Calculated properties

Formula	Symmetry	System	measured	Method	Remark	Theoretical band gap Eg [eV]
tetragonal Fr2CuCl5	No. 123	-0.75% isotropic strain within the (001) plane	-	DFT (r2SCAN)	-	0.00
monoclinic FePt4Ni2Pd	No. 6	-	-	DFT (LDA)	-	0.00
monoclinic ZrSnSSe3	No. 8	+0.8% isotropic strain within the (100) plane	-	r²SCAN+D3(BJ)	-	0.00
In2Ga2S3Se	R3m	-	-	rev-vdW-DF2	-	0.66
Hf	Im-3m	-	Hf (P63/mmc): band gap 0 eV (a metal, no gap)	BEEF-vdW	-	0.00
orthorhombic CoPtSi2	No. 26	-	-	DFT (r2SCAN)	-	0.00
Ag2CuInS4	C2	-	-	hybrid DFT (HSE06)	-	0.00
Fe3Mn2	I4/mmm	-	-	MN15-L	-	0.00
monoclinic Cu2CdGeSe2Te2	No. 5	-2.4% isotropic strain within the (010) plane	-	DFT (r2SCAN)	doubtful: the gap is so narrow that the bands may be crossed or inverted	0.14
cubic ScHfIrCo	No. 216	-2% isotropic strain within the (110) plane	-	vdW-DF	-	0.00
alpha′-CoFe	-	(110) in-plane biaxial strain of +4.5%, no out-of-plane cell relaxation	unstrained CoFe (phase not stated): band gap 0 eV (metallic, no gap)	HSEsol	-	0.00
Sc6AsN5	P31m	+1% biaxial strain in the (0001) plane, other dimensions held	-	DFT-PBEsol	-	1.74
rhombohedral LiSc2BiO6	No. 146	-	-	HISS	-	4.69
orthorhombic Hf4Ag3PdCu4	No. 65	-	-	SOGGA	-	0.00
Fe2Co7Pt3	Cm	on the lattice of Fe2Co7Ni3	-	HSE12s	-	0.00
monoclinic Sr2AuAsO6	No. 12	+1.5% isotropic strain within the (010) plane	-	hybrid DFT (HSE06)	-	3.23